delafossite AgLuO2 (No. 166) by r2SCAN+rVV10 => E_f -2.50 eV/atom
reedmergnerite (NaSi3BO8) by r2SCAN meta-GGA => E_f -2.86 eV/atom
orthorhombic CuRh3Nd2Ge4 (No. 21) by r2SCAN meta-GGA => E_f -0.84 eV/atom
Pd5AlP (P4/mmm) by r2SCAN meta-GGA => E_f -0.68 eV/atom
tetragonal IrUSi3 (No. 107) by r2SCAN meta-GGA => E_f -0.69 eV/atom
rhombohedral Ru2Rh2Te3I2 (No. 160) by r2SCAN+rVV10 => E_f -0.18 eV/atom
tetragonal Sn2GaIrAc (No. 129), treated as non-magnetic by r2SCAN meta-GGA => E_f -0.65 eV/atom
cubic PdAsTe (No. 198) by GGA-PBE => E_f -0.30 eV/atom
LiScO2 (R-3m) by r2SCAN meta-GGA => E_f -3.20 eV/atom
L12 YPt3 (Pm-3m) by r2SCAN meta-GGA => E_f -1.06 eV/atom [experiment: formation enthalpy = -348 kJ/mol (give or take 0.021, by direct synthesis calorimetry)]
tetragonal Be2Ni2La (No. 139) by r2SCAN meta-GGA => E_f -0.21 eV/atom
orthorhombic ScOBr (No. 59) by r2SCAN+rVV10 => E_f -3.08 eV/atom
tetragonal ordered GaZrTe0.5Se0.5 (No. 99) by r2SCAN+rVV10 => E_f -0.92 eV/atom
rhombohedral Ba3O5H4 (No. 166) by vdW-DF-cx => E_f -1.95 eV/atom
monoclinic CsAgN2O6 (No. 12) by r2SCAN meta-GGA => E_f -0.69 eV/atom
tetragonal Sn3Ni12Te2 (No. 107) by r2SCAN meta-GGA => E_f -0.14 eV/atom
LiWSbO6 (P312) by r2SCAN+rVV10 => E_f -2.04 eV/atom
monoclinic Nb2Zr2Ca3N8 (No. 5) by r2SCAN meta-GGA => E_f -1.52 eV/atom
Ce2N2Te (C2/m) by r2SCAN+rVV10 => E_f -1.77 eV/atom
R-Nb2O5 (No. 12) by r2SCAN meta-GGA => E_f -2.88 eV/atom [experiment: Nb2O5 (phase not stated): formation enthalpy = -1900.8 kJ/mol, or -2.8144 eV/atom (298 K)]
1T-TaSe2 by r2SCAN+rVV10 => E_f -0.91 eV/atom
alpha-Sr3(PO4)2 (R-3m) by r2SCAN+rVV10 => E_f -3.23 eV/atom [experiment: formation enthalpy = -985.4 kcal/mol (298 K)]
MgNb4Sn2Si (I4/mcm) by r2SCAN meta-GGA => E_f -0.33 eV/atom
tetragonal CdCu2Nd2 (No. 127) by r2SCAN meta-GGA => E_f -0.26 eV/atom
orthorhombic Pd2NiMg3 (No. 65) by r2SCAN meta-GGA => E_f -0.50 eV/atom
tetragonal PdBa2CsH5 (No. 140) by r2SCAN meta-GGA => E_f -0.49 eV/atom
monoclinic AlNa3H6 (No. 14) by r2SCAN meta-GGA => E_f -0.27 eV/atom [experiment: formation enthalpy = -238 kJ/mol]
tetragonal CaN2H4 (No. 141) by r2SCAN+rVV10 => E_f -0.71 eV/atom [experiment: formation enthalpy = -383.4 kJ/mol]
AgSb3P12 (Pnma) by r2SCAN meta-GGA => E_f 0.01 eV/atom
PbAc2I2 (R-3m) by vdW-DF3-opt2 => E_f -1.13 eV/atom
rhombohedral TmNaS2 (No. 166) by r2SCAN meta-GGA => E_f -2.16 eV/atom
monoclinic NaGe2N3 (No. 9) by r2SCAN meta-GGA => E_f -0.22 eV/atom